DFT results

Task: estimate the PBEsol result for Ir₂PtNi in P4/mmm, #123 (remark: without LO-TO splitting).
Answer: highest phonon wavenumber at q = 0 (without LO–TO splitting) 263 cm⁻¹

Q: What does PBEsol give for Rh₂Pt₇ in P3̄1m, #162?
A: The volume per atom is 14.7 Å3/atom.

Task: estimate the PBEsol result for TiPtIn in P-62m.
Answer: net spin moment 0.10 μB per atom

In experiments on SrBi2O4 (C2/m), a = 19.301, b = 4.356, c = 6.105 Å (X-ray powder diffraction, on the paper's own axes) and the density is 7.392 g/cm³ (from XRD lattice parameters).
Q: What does r²SCAN+D3(BJ) give for SrBi₂O₄ in C2/m, #12?
A: The unit-cell edge length a is 19.25 Å, the b-axis length is 4.337 Å, the cell length c is 6.006 Å, the volumetric mass density is 7.561 g cm⁻³, the average nearest-neighbour interatomic distance is 2.132 Å and the angle β between the conventional lattice vectors a and c is 93.55 deg.

Task: estimate the LDA result for TaVSi in P4/nmm, #129.
Answer: lowest zone-center optical phonon frequency (negative if imaginary) 111.3 cm⁻¹

Q: What does HSE06 give for aluminium sulphide in I4₁md, #109?
A: The volume per atom is 24.0 Å3/atom.

Task: estimate the PBEsol result for Al₃IrO in R3̄c, #167.
Answer: enthalpy of formation -0.96 eV/atom

Task: estimate the PBEsol result for Ba₂CdSe₂F₂ in P4̄m2, #115 (under +1.2% shear between [100] and [001]).
Answer: me* 0.29 m_e